At the r2SCAN, from the optical spectrum level, SnPdTm (Pnma) shows a Drude plasma frequency of 3.99 eV.
According to r2SCAN, from the optical spectrum, Zr3HfMg2N6 (C2/m) has a Drude plasma frequency of 4.94 eV.
According to r2SCAN, from the optical spectrum, A15 Nb3Sb has a Drude plasma frequency of 2.43 eV.
At the r2SCAN+rVV10, from the optical spectrum level, Tl6Se3I (P2_1/m) shows a Drude plasma frequency of 1.65 eV.
At the r2SCAN, from the optical spectrum level, Mo3O7F2 (Amm2) (wavelength: 555, thickness: 200) shows a Drude plasma frequency of 3.37 eV.
At the r2SCAN+rVV10, from the optical spectrum level, Tm3S4 (C2/m) shows a Drude plasma frequency of 3.55 eV.
At the r2SCAN, from the optical spectrum level, BeB4 (Im-3m) shows a Drude plasma frequency of 10.01 eV.
According to PBEsol, from the optical spectrum, Al4Pd2Li (R-3m) (wavelength: 800, thickness: 10) has a Drude plasma frequency of 7.60 eV.
At the r2SCAN, from the optical spectrum level, Zn3Cu11GeS15 (Cm) shows a Drude plasma frequency of 2.51 eV.
According to r2SCAN, from the optical spectrum, Lu3AsSeS (Imm2) (wavelength: 633, thickness: 10) has a Drude plasma frequency of 5.37 eV.
At the r2SCAN, from the optical spectrum level, Al2Pd2GeSi (Pnma) shows a Drude plasma frequency of 5.68 eV.
According to r2SCAN, from the optical spectrum, AuNi4Tb (F-43m) has a Drude plasma frequency of 3.24 eV.
At the r2SCAN+rVV10, from the optical spectrum level, CdB4N4 (P-6m2) shows a Drude plasma frequency of 3.23 eV.
According to r2SCAN, from the optical spectrum, Li2Na5Te2 (P4/nmm) has a Drude plasma frequency of 2.70 eV.
According to r2SCAN, from the optical spectrum, NaZn2O2 (I4/mmm) has a Drude plasma frequency of 3.77 eV.
According to r2SCAN+rVV10, from the optical spectrum, Sn2GaGe2 (I-4) (wavelength: 633, thickness: 10) has a Drude plasma frequency of 4.18 eV.
According to r2SCAN+rVV10, from the optical spectrum, ScS (P6_3/mmc) has a Drude plasma frequency of 3.99 eV.
At the r2SCAN+rVV10, from the optical spectrum level, Y2LaSr2Se4I2 (P3m1) shows a Drude plasma frequency of 2.92 eV.
At the PBEsol, from the optical spectrum level, Ti3CaN4 (R-3m) (wavelength: 555, thickness: 200) shows a Drude plasma frequency of 3.92 eV.
At the r2SCAN+rVV10, from the optical spectrum level, HgAuAg (P3m1) (wavelength: 633, thickness: 10) shows a Drude plasma frequency of 7.74 eV.
At the r2SCAN, from the optical spectrum level, WCsO3 (Pm-3m) shows a Drude plasma frequency of 4.98 eV.
According to r2SCAN, from the optical spectrum, Pd6SiSb2 (P-62m) has a Drude plasma frequency of 4.23 eV.
At the r2SCAN, from the optical spectrum level, YCa2C6 (C2/m) shows a Drude plasma frequency of 2.89 eV.
According to r2SCAN+rVV10, from the optical spectrum, NaSc3S4 (P63mc) has a Drude plasma frequency of 2.36 eV.
According to r2SCAN, from the optical spectrum, ThNd7B48 (Pm-3m) has a Drude plasma frequency of 5.38 eV.
According to r2SCAN, from the optical spectrum, Si13C12N (R3) has a Drude plasma frequency of 2.96 eV.
According to r2SCAN, from the optical spectrum, AlZr2S4 (Fd-3m) has a Drude plasma frequency of 3.13 eV.
According to r2SCAN, from the optical spectrum, TiHf2Sc2MgN6 (C2/m) has a Drude plasma frequency of 4.94 eV.
At the r2SCAN, from the optical spectrum level, Pd5Te2 (C2/m) shows a Drude plasma frequency of 4.10 eV.
At the r2SCAN, from the optical spectrum level, rocksalt ZrN (Fm-3m) shows a Drude plasma frequency of 8.89 eV. Experimentally, ZrN (Fm-3m) has a plasma energy of 7.35 eV (film, 295 K, Drude-Lorentz fit to published optical spectra).
According to r2SCAN, from the optical spectrum, TaHfC2 (R-3m) has a Drude plasma frequency of 6.44 eV.
At the r2SCAN, from the optical spectrum level, K2NiF4-type RuBa2O4 shows a Drude plasma frequency of 2.43 eV.